Calculated properties

Formula & Symmetry & System & Functional & Remark & Result & expt. \\
\hline
In$_{2}$GeSe(1 0 2) surface & #122 & - & DFT-r2SCAN & - & adsorption energy of whole CH4 in r2SCAN -0.11 eV & - \\
Bi$_{3}$OTe$_{3}$ & #176 & - & r2SCAN+rVV10 & - & formation energy -0.39 eV per atom & - \\
Sc$_{6}$Mg$_{5}$Hg & #65 & - & r2SCAN+rVV10 & - & bulk modulus 57 GPa & - \\
Ca$_{2}$SnO$_{4}$ & #55 & - & DD-r2SCANH with spin-orbit coupling & - & computed band gap 5.78 eV & band gap 5.05 eV \\
γ-Ca$_{2}$GeO$_{4}$ & - & - & DFT-r2SCAN & - & volume 14.4 Å³ per atom & volume 14.46 Å³/atom (295 K, diffraction) \\
COS & R3m & - & DD-r2SCANH & - & excess of the least direct gap over the band gap by DD-r2SCANH 0.22 eV & - \\
Ni$_{2}$TiSi(1 1 0) surface & #225 & - & DFT-r2SCAN & on (110), with the saddle 0.71 eV below the gas & barrier to splitting gaseous H2O in r2SCAN 0.00 eV & - \\
Tl2CdSnTe4 & I-42m & - & r2SCAN+rVV10 & - & energy of the cheapest swap of two unlike atoms 0.42 eV & - \\
YbV$_{4}$O$_{8}$ & #14 & - & DFT-r2SCAN & - & volume 10.7 Å³ per atom & volume 10.64 Å³/atom (150 K, diffraction) \\
Ga$_{24}$TiSi$_{7}$C$_{8}$N$_{24}$ & #8 & element: N & r2SCAN, initial state alone & - & mean initial-state estimate of the N 1s binding energy 394.87 eV; range of the initial-state estimates of N 1s over the sites 0.30 eV & - \\
PtSnBi & P2/m & - & DFT-r2SCAN & - & computed band gap 0.00 eV & - \\
LiAlZrO4 & Imma & - & DFT-r2SCAN & - & net magnetic moment 0.00 μB per atom & - \\
MgHgSi$_{2}$As$_{4}$ & #82 & - & DFT-r2SCAN & - & density 5.09 g/cm³; energy above competing phases 17 meV/atom; cohesive energy 3.11 eV/atom & - \\
NiSeO$_{4}$ & #63 & - & DFT-HSE06 & - & computed least direct gap 4.77 eV; computed band gap with spin-orbit coupling 4.35 eV & - \\
Sb4AsTe7 & P-3m1 & - & r2SCAN+rVV10 & - & density 6.40 g/cm³; energy above competing phases 52 meV/atom; cohesive energy 2.71 eV/atom; states at Fermi level 0.41 per eV per atom & - \\
Gd3CuO6 & P-1 & - & r2SCAN+U & - & density 7.84 g/cm³; energy above competing phases 27 meV/atom & - \\